Simulation summary

PET-OMAD-S (machine-learned potential) run on TlBr, freestanding sheet, under an in-plane biaxial strain of +0.8% (remark: without LO-TO splitting) finished: highest optical phonon frequency at Γ = 109 cm-1
CHGNet 0.3.0 (machine-learned potential) run on ordered W0.5Mo0.5O3 [P4/mmm] (remark: without LO-TO splitting) finished: highest optical phonon frequency at Γ = 1031 cm-1
PET-OMat-S (machine-learned potential) run on ordered Ga0.5Al0.5N [P3m1], uniaxial strain ∥ [0001]: -2.25%, transverse dimensions constant (remark: without LO-TO splitting) finished: highest optical phonon frequency at Γ = 715 cm-1
SevenNet-l3i5 (machine-learned potential) run on AlLiS2 [P3m1] (remark: without LO-TO splitting) finished: highest optical phonon frequency at Γ = 578 cm-1
GFN1-xTB (tight binding) run on Ga6P5As [R3] (remark: without LO-TO splitting) finished: highest optical phonon frequency at Γ = 330 cm-1
MACE-MPA-0 (machine-learned potential) run on wurtzite InN, under biaxial strain of +0.5% in the (0001) plane (remark: without LO-TO splitting) finished: highest optical phonon frequency at Γ = 545 cm-1; vs expt.: InN (F-43m): highest zone-centre phonon = 457 cm⁻¹ (film, Raman scattering)
PET-OMat-S (machine-learned potential) run on CuPtZr2 [P4/mmm] (remark: without LO-TO splitting) finished: highest optical phonon frequency at Γ = 216 cm-1
MACE-MPA-0 (machine-learned potential) run on pyrochlore La2Ti2O7 [Fd-3m], +2% biaxial strain in the (001) plane, other dimensions held (remark: without LO-TO splitting) finished: highest optical phonon frequency at Γ = 655 cm-1
PBEsol run on HfSrO3 [Imma], uniaxial strain ∥ [100]: +1%, transverse dimensions constant (remark: without LO-TO splitting) finished: highest optical phonon frequency at Γ = 810 cm-1
PBE run on InBN2 [P-4m2] (remark: without LO-TO splitting) finished: highest optical phonon frequency at Γ = 863 cm-1
PET-OMat-S (machine-learned potential) run on PdNiSn2 [Pmn21] (remark: without LO-TO splitting) finished: highest optical phonon frequency at Γ = 198 cm-1
PBEsol run on AlGa2NP2 [P3m1] (remark: without LO-TO splitting) finished: highest optical phonon frequency at Γ = 580 cm-1
PET-MAD-S 1.6 (machine-learned potential) run on cubic CsO4Cl, under biaxial strain of +2.4% in the (001) plane (remark: without LO-TO splitting) finished: highest optical phonon frequency at Γ = 1078 cm-1
rigid-ion Morse (force field) run on rutile GeO2 [P42/mnm], +2.25% [110]/[001] shear strain (remark: without LO-TO splitting) finished: highest optical phonon frequency at Γ = 976 cm-1; vs expt.: unstrained GeO2 (rutile-type, P42/mnm): highest zone-centre phonon = 873 cm⁻¹ (300 K, micro-Raman spectroscopy)
PBEsol run on CuTi [P-6m2], -2.4% (0001) biaxial strain, out-of-plane dimension fixed (remark: without LO-TO splitting) finished: highest optical phonon frequency at Γ = 270 cm-1
rev-vdW-DF2 run on Sn3ZnO4 [P4mm] (remark: without LO-TO splitting) finished: highest optical phonon frequency at Γ = 540 cm-1